Computed values

When Ba4Ge3S9Cl2 (space group P63, #173) is calculated with optB86b-vdW, the volume is 27.6 Å³ per atom. As measured, it has a volume of 27.96 Å³/atom (293 K, diffraction). When CoGa3 (space group P42/mnm) is calculated with GGA-PBE, the volume is 15.9 Å³ per atom. Experimentally, CoGa3 (P42/mnm) has a volume of 15.33 Å³/atom (diffraction). When Cu3N (space group Pm-3m) is calculated with r2SCAN0, the volume is 13.7 Å³ per atom. In experiments on Cu3N (Pm-3m), the volume is 13.87 Å³/atom (diffraction). When chalcopyrite InCuTe2 is calculated with HSE06+D3, the volume is 29.0 Å³ per atom. As measured, it has a volume of 29.33 Å³/atom (diffraction). When WNa3O4Cl (space group P4/nmm, #129) is calculated with MS2, the volume is 16.4 Å³ per atom. Experimentally, it has a volume of 16.83 Å³/atom (293 K, diffraction). We ran r2SCANh on Ga2Ru (space group Fddd, #70) and found that its volume is 13.9 Å³ per atom. We ran AM05 on half-Heusler SnNiTi and found that its volume is 16.8 Å³ per atom. Experimentally, it has a volume of 17.47 Å³/atom (diffraction). When europium iron garnet (Fe5Eu3O12) is calculated with revPBE+D3, the volume is 12.2 Å³ per atom. Experimentally, it has a volume of 12.20 Å³/atom (diffraction). We ran B3LYP on C40 VSi2 and found that its volume is 12.8 Å³ per atom. Measurements on it find a volume of 12.82 Å³/atom (diffraction). We ran PBE+D3 on Nowotny–Juza ZnLiP and found that its volume is 14.9 Å³ per atom. Experimentally, it has a volume of 16.08 Å³/atom (diffraction). We ran optB88-vdW on YbB6 (space group Pm-3m, #221) and found that its volume is 10.0 Å³ per atom. When B33 PdZr is calculated with HSEsol, the volume is 18.4 Å³ per atom. We ran GGA-PBEsol on ZnCu2GeSe4 (space group I-4, #82) and found that its volume is 21.5 Å³ per atom. Experimentally, ZnCu2GeSe4 (I-42m) has a volume of 21.73 Å³/atom (diffraction). When α-quartz-type GaAsO4 (space group P3121, #152) is calculated with RPBE, the volume is 15.4 Å³ per atom. In the lab, GaAsO4 (P3121) shows a volume of 13.63 Å³/atom (293 K, diffraction). We ran revPBE+D3 on ZnLi2Ge (space group F-43m, #216) and found that its volume is 13.1 Å³ per atom. Experiment gives it a volume of 14.28 Å³/atom (diffraction). When β-GaS is calculated with optB88-vdW, the volume is 22.3 Å³ per atom. As measured, it has a volume of 21.57 Å³/atom (diffraction). We ran RPBE on chalcopyrite GaCuTe2 and found that its volume is 29.4 Å³ per atom. When 2D layered perovskite Cs3Sb2I9 is calculated with LAK, the volume is 48.1 Å³ per atom. Experiment gives it a volume of 46.04 Å³/atom (diffraction). We ran GGA-PBE on LiClO4 (space group Pnma) and found that its volume is 12.8 Å³ per atom. In experiments on it, the volume is 11.91 Å³/atom (173 K, diffraction). We ran BLYP on tetrahedrite Cu12Sb4S13 and found that its volume is 21.0 Å³ per atom. As measured, it has a volume of 19.00 Å³/atom (295 K, diffraction). When La2O6S (space group C2/c, #15) is calculated with r2SCAN+rVV10, the volume is 13.6 Å³ per atom. When rock-salt CrN is calculated with HSE, the volume is 8.9 Å³ per atom. When it is measured, the volume is 8.92 Å³/atom (diffraction). When CsCl-type TlBr (space group Pm-3m, #221) is calculated with BEEF-vdW, the volume is 34.8 Å³ per atom. Experimentally, it has a volume of 31.52 Å³/atom (diffraction). When Al3Pd2Sm (space group P6/mmm, #191) is calculated with optB88-vdW, the volume is 18.0 Å³ per atom. In the lab, it shows a volume of 17.76 Å³/atom (diffraction). When β-Mo2Bi2O9 is calculated with GGA-PBEsol, the volume is 14.6 Å³ per atom. When it is measured, the volume is 14.81 Å³/atom (diffraction). When CaZn2 (space group Imma) is calculated with rVV10, the volume is 21.3 Å³ per atom. When beta-Ga2Se3 is calculated with PBE+D3, the volume is 24.6 Å³ per atom. In experiments on it, the volume is 24.56 Å³/atom (diffraction). We ran HSE on NaSb (space group P21/c) and found that its volume is 29.9 Å³ per atom. Experimentally, it has a volume of 29.80 Å³/atom (diffraction). We ran BEEF-vdW on chalcopyrite CdGeP2 (space group I-42d) and found that its volume is 23.4 Å³ per atom. In the lab, it shows a volume of 22.15 Å³/atom (diffraction). We ran PBE0 on clinopyroxene CrLiGe2O6 (space group P21/c, #14) and found that its volume is 10.9 Å³ per atom. In experiments on it, the volume is 10.79 Å³/atom (295 K, diffraction). When wurtz-kesterite SnZnLi2Se4 is calculated with rev-vdW-DF2, the volume is 24.9 Å³ per atom. When it is measured, the volume is 24.45 Å³/atom (296 K, diffraction). We ran optB86b-vdW on AlVTe2O8 (space group P21/c) and found that its volume is 12.8 Å³ per atom. Measurements on it find a volume of 13.05 Å³/atom (298 K, diffraction).